Crystal & Symmetry & System & experiment & Theory & Remark & Result \\
\hline
SrLaAuGa & F-43m & - & - & SCAN & - & formation enthalpy -0.73 eV atom⁻¹ \\
C2CaO6Sr & R-3 & - & C2CaO6Sr (Pmc21): volume 12.24 Å³/atom (diffraction) & SCAN+rVV10 & - & V/N 13.1 A^3/atom \\
BaO6Se2Sr & R-3 & - & - & r2SCANh+SOC & - & theoretical smallest direct gap 5.825 eV \\
fluorite-type nickel disilicide & - & -0.75% (110) biaxial strain & unstrained NiSi2 (Fm-3m): volume 13.17 Å³/atom (diffraction) & CHGNet 0.3.0 (machine-learned potential) & - & V/N 13.1 A^3/atom \\
As2Ba2Ca2O & I4/mmm & - & - & SOGGA & - & V/N 25.9 A^3/atom \\
F6NiSc & R-3 & under 6 GPa pressure & - & optB86b-vdW & - & N(E) within ~0.2 eV of EF 0.584 states/eV per atom; degree of spin polarisation around EF 100 %; maximum site-projected spin moment 0.796 μ_B \\
AuIn2Pd2Sb & R-3m & - & - & PET-OMAD-S (machine-learned potential) & - & lowest q = 0 optical phonon frequency ν_opt (minus sign if imaginary) 42.59 cm-1 \\
Y2MoWO8 & C2 & - & - & LDA & - & theoretical Eg 0.00 eV \\
InS3Si & C2/m & - & - & r2SCAN+D3(BJ) & - & hole effective mass mh* harmonically averaged over directions 1.169 m_e; Voigt–Reuss–Hill shear modulus 16.62 GPa; VRH Young's modulus 41.50 GPa; highest phonon frequency at q = 0 for the cell used in the calculation 614.0 cm-1; VRH Poisson's ratio 0.248 \\
calcium pyrotantalate (Ca2Ta2O7) & Fd-3m & under 5 GPa pressure & Ca2Ta2O7 (monoclinic weberite polytype) at ambient pressure: static permittivity 22.6 (ceramic, microwave frequency, corrected for porosity) & PBEsol & - & static relative permittivity 52.0 \\
low-pressure magnesium boron nitride & - & -1.5% (0001) biaxial strain & unstrained Mg3BN3 (P63/mmc): volume 12.46 Å³/atom (diffraction) & r2SCANh & - & V/N 12.0 A^3/atom \\
KSbTe2 & R-3m & - & - & HLE17 & - & conduction-band effective mass 0.20 m_e \\
Ge5S4Te & C2/m & - & - & HSEsol & - & theoretical smallest direct gap 0.214 eV \\
Mg5CdIr4Ag2 & I4/mmm & - & - & revTPSS & doubtful: it includes the strain energy of another functional's geometry & ΔE_mix vs. P4/mmm Mg3Ir2Ag and P4/mmm Cd3Ir2Ag 14.86 meV per atom \\
TaHf2AlB8 & P6/mmm & - & - & MS-PBEl & - & N(E) within ~0.4 eV of EF 0.175 states/eV per atom \\
Hf2S3Se3V & P3m1 & - & - & PBEsol & - & net magnetization 0.12 Bohr magnetons per atom \\